Simulation summary

AM05 run on alpha-Al2O3 finished: longitudinal elastic wave velocity = 10.6 km s⁻¹, transverse sound velocity = 6.25 km s⁻¹, θD = 1006 K; vs experimental value: longitudinal speed of sound = 11000 m/s (sapphire, average value), transverse speed of sound = 6.4 km/s (300 K, isotropic average from single-crystal moduli), Debye temperature = 900 K (sapphire)
r2SCAN+rVV10 run on sperrylite (PtAs2) finished: longitudinal elastic wave velocity = 5.25 km s⁻¹, transverse sound velocity = 3.08 km s⁻¹, θD = 387 K; vs experimental value: Debye temperature = 325 K (approximate)
r2SCAN+D3 run on CdMg3 (No. 194) finished: longitudinal elastic wave velocity = 4.82 km s⁻¹, transverse sound velocity = 2.76 km s⁻¹, θD = 331 K; vs experimental value: Debye temperature = 290 K
RPBE run on cubic NbC finished: longitudinal elastic wave velocity = 8.53 km s⁻¹, transverse sound velocity = 5.10 km s⁻¹, θD = 743 K; vs experimental value: Debye temperature = 740 K (NaCl type, from elastic constants)
PBE+D3 run on TiRh (P4/mmm) finished: longitudinal elastic wave velocity = 5.74 km s⁻¹, transverse sound velocity = 2.57 km s⁻¹, θD = 355 K; vs experimental value: TiRh (phase not stated): Debye temperature = 383 K (calorimetric)
LAK run on Al20Ti2La (No. 227) finished: longitudinal elastic wave velocity = 7.60 km s⁻¹, transverse sound velocity = 4.62 km s⁻¹, θD = 588 K
optB86b-vdW run on NiLaC2 (No. 38) finished: longitudinal elastic wave velocity = 6.09 km s⁻¹, transverse sound velocity = 3.46 km s⁻¹, θD = 475 K; vs experimental value: Debye temperature = 445 K (orthorhombic Amm2, calorimetric, low-temperature specific heat)
PBE+D3 run on pyrochlore Zr2Nd2O7 finished: longitudinal elastic wave velocity = 6.73 km s⁻¹, transverse sound velocity = 3.76 km s⁻¹, θD = 518 K; vs experimental value: Debye temperature = 514 K (pyrochlore, powder, calorimetric, heat capacity)
BLYP run on rocksalt EuS finished: longitudinal elastic wave velocity = 4.03 km s⁻¹, transverse sound velocity = 2.49 km s⁻¹, θD = 271 K; vs experimental value: Debye temperature = 276 K (NaCl type, from elastic constants)
RPBE run on MnGdO3 (No. 62) finished: longitudinal elastic wave velocity = 5.31 km s⁻¹, transverse sound velocity = 2.88 km s⁻¹, θD = 412 K; vs experimental value: Debye temperature = 474 K (orthorhombic, 300 K)
vdW-DF2 run on EuZn2P2 (P-3m1) finished: longitudinal elastic wave velocity = 4.33 km s⁻¹, transverse sound velocity = 2.53 km s⁻¹, θD = 298 K
vdW-DF3-opt2 run on Ta (Im-3m) finished: longitudinal elastic wave velocity = 4.16 km s⁻¹, transverse sound velocity = 1.95 km s⁻¹, θD = 250 K; vs experimental value: longitudinal speed of sound = 4.1 km/s (polycrystal, 293 K), transverse speed of sound = 2.09 km/s (polycrystal), Debye temperature = 247 K
rVV10 run on LiF finished: longitudinal elastic wave velocity = 7.36 km s⁻¹, transverse sound velocity = 4.42 km s⁻¹, θD = 719 K; vs experimental value: longitudinal speed of sound = 7.2 km/s (298 K), transverse speed of sound = 4.301 km/s (rock salt, 295 K, adiabatic, Hill average from single-crystal constants, ultrasonic pulse), Debye temperature = 735 K (rocksalt, calorimetric, low-temperature limit)
rev-vdW-DF2 run on AlNb2C MAX phase finished: longitudinal elastic wave velocity = 7.22 km s⁻¹, transverse sound velocity = 4.27 km s⁻¹, θD = 575 K; vs experimental value: longitudinal speed of sound = 7165 m/s (211 MAX phase), transverse speed of sound = 4.31 km/s (by ultrasonic pulse echo, on a polycrystal), Debye temperature = 540 K (polycrystal, calorimetric, low-temperature heat capacity)
revPBE run on ε-FeSi (No. 198) finished: longitudinal elastic wave velocity = 7.94 km s⁻¹, transverse sound velocity = 4.70 km s⁻¹, θD = 694 K; vs experimental value: Debye temperature = 690 K (from elastic constants, ultrasonic elastic constants)
PBEsol run on RbC8 (Fddd) finished: longitudinal elastic wave velocity = 8.84 km s⁻¹, transverse sound velocity = 5.28 km s⁻¹, θD = 354 K; vs experimental value: Debye temperature = 361.9 K (calorimetric, low-temperature calorimetry)
AM05 run on GaTlTe2 (No. 140) finished: longitudinal elastic wave velocity = 2.42 km s⁻¹, transverse sound velocity = 1.40 km s⁻¹, θD = 146 K; vs experimental value: Debye temperature = 155 K (TlSe type)
r2SCAN+rVV10 run on A15 AlNb3 (No. 223) finished: longitudinal elastic wave velocity = 5.43 km s⁻¹, transverse sound velocity = 2.16 km s⁻¹, θD = 271 K; vs experimental value: longitudinal speed of sound = 5.76 km/s (polycrystal, 300 K), Debye temperature = 290 K
SCAN run on Mn2BaP2 (No. 139) finished: longitudinal elastic wave velocity = 4.66 km s⁻¹, transverse sound velocity = 2.76 km s⁻¹, θD = 327 K; vs experimental value: Debye temperature = 348 K (ThCr2Si2-type tetragonal, single crystal, calorimetric, low-temperature heat capacity)
optB86b-vdW run on Mo finished: longitudinal elastic wave velocity = 6.50 km s⁻¹, transverse sound velocity = 3.45 km s⁻¹, θD = 458 K; vs experimental value: longitudinal speed of sound = 6.29 km/s (293 K), transverse speed of sound = 3.35 km/s (polycrystal, 295 K), Debye temperature = 450 K (calorimetric, low-temperature limit)
vdW-DF-cx run on Li2Pd3B (P4332) finished: longitudinal elastic wave velocity = 4.82 km s⁻¹, transverse sound velocity = 2.13 km s⁻¹, θD = 301 K; vs experimental value: Debye temperature = 230 K (polycrystal, calorimetric, normal-state specific heat below 3 K)
AM05 run on EuO (Fm-3m) finished: longitudinal elastic wave velocity = 4.71 km s⁻¹, transverse sound velocity = 2.78 km s⁻¹, θD = 367 K; vs experimental value: Debye temperature = 350 K (single crystal, from elastic constants, from ultrasonic elastic constants at 78 K)
rev-vdW-DF2 run on CaO finished: longitudinal elastic wave velocity = 8.03 km s⁻¹, transverse sound velocity = 4.86 km s⁻¹, θD = 667 K; vs experimental value: longitudinal speed of sound = 8.118 km/s (rock salt, 298 K, Hill average of single-crystal constants, ultrasonic pulse), transverse speed of sound = 4.739 km/s (rock salt, 273 K, Hill average of single-crystal constants, ultrasonic pulse), Debye temperature = 654 K (lime, from elastic constants)
revPBE+D3 run on Ni12Yb2P7 (No. 174) finished: longitudinal elastic wave velocity = 5.90 km s⁻¹, transverse sound velocity = 3.05 km s⁻¹, θD = 448 K
optB88-vdW run on In3La (No. 221) finished: longitudinal elastic wave velocity = 3.43 km s⁻¹, transverse sound velocity = 1.89 km s⁻¹, θD = 208 K; vs experimental value: Debye temperature = 168.5 K (calorimetric, from lattice specific heat above 20 K)
rev-vdW-DF2 run on NiLuC2 (No. 38) finished: longitudinal elastic wave velocity = 5.76 km s⁻¹, transverse sound velocity = 3.33 km s⁻¹, θD = 485 K; vs experimental value: NiLuC2 (monoclinic CDW superstructure, Cm): Debye temperature = 500 K (single crystal, calorimetric, low temperature specific heat)
BEEF-vdW run on Mn3Sn (P63/mmc) finished: longitudinal elastic wave velocity = 4.29 km s⁻¹, transverse sound velocity = 2.64 km s⁻¹, θD = 348 K
BEEF-vdW run on rock-salt RbF (Fm-3m) finished: longitudinal elastic wave velocity = 3.28 km s⁻¹, transverse sound velocity = 1.86 km s⁻¹, θD = 210 K; vs experimental value: longitudinal speed of sound = 3.42 km/s (rock salt, polycrystal), transverse speed of sound = 1.828 km/s (rock salt, 295 K, Hill average of single-crystal constants, ultrasonic pulse), Debye temperature = 215.1 K (rock salt, single crystal, 295 K, from elastic constants, Hill average of room-temperature elastic constants, ultrasonic pulse)
rVV10 run on rocksalt AgCl finished: longitudinal elastic wave velocity = 3.39 km s⁻¹, transverse sound velocity = 1.26 km s⁻¹, θD = 148 K; vs experimental value: longitudinal speed of sound = 3.114 km/s (rock salt, 295 K, Hill average of single-crystal elastic constants, ultrasonic pulse), transverse speed of sound = 1.206 km/s (rock salt, 300 K, Hill average of single-crystal constants, ultrasonic pulse), Debye temperature = 180 K (calorimetric, fit at T near theta/2)
revPBE+D3 run on chalcopyrite GaAgS2 (No. 122) finished: longitudinal elastic wave velocity = 4.08 km s⁻¹, transverse sound velocity = 1.48 km s⁻¹, θD = 172 K; vs experimental value: Debye temperature = 255 K (T -> 0 K)
BEEF-vdW run on matlockite-type BaClF (No. 129) finished: longitudinal elastic wave velocity = 3.73 km s⁻¹, transverse sound velocity = 2.02 km s⁻¹, θD = 230 K
SCAN run on A15 GaV3 (No. 223) finished: longitudinal elastic wave velocity = 5.87 km s⁻¹, transverse sound velocity = 3.16 km s⁻¹, θD = 438 K; vs experimental value: Debye temperature = 310 K (A15, calorimetric)